Simulation summary

AgGa₅S₄Se₄ in P-42m, No. 111 by HSE => E_f -0.7 eV per atom
Cl₅Cs₂Zn in P4/mmm, No. 123 by SevenNet-l3i5 (machine-learned potential) => E_f -1.4 eV per atom
LuCoPO in P4/nmm, +1.5% biaxial strain in the (001) plane by r2SCAN+rVV10 => cell volume per atom 14 Å3/atom
gamma-nitrogen (N), at a pressure of 3 GPa by HSE06+D3 (remark: without LO-TO splitting) => highest phonon wavenumber at q = 0 (without LO–TO splitting) 2566 cm-1; vs experimental value: N2 (Pa-3) at ambient pressure: highest zone-centre phonon 2328 cm⁻¹ (Raman)
Bi4Te4I3Cl in Cm by r2SCAN+D3(BJ) => CBM effective mass 0.27 m_0
CsLuTe2 in R-3m by HSE => calculated band gap 2.0 eV
tetragonal SrTiO3 in I4/mcm, +1.2% shear strain between [110] and [001] by DD-RSH-CAM => calculated band gap 4.4 eV; vs experimental value: unstrained SrTiO3 (perovskite, I4/mcm): band gap 3.26 eV (single crystal, 3 K, optical absorption)
O₄SiTi in P6₃mc, No. 186 by DFT-LDA => calculated band gap 4.0 eV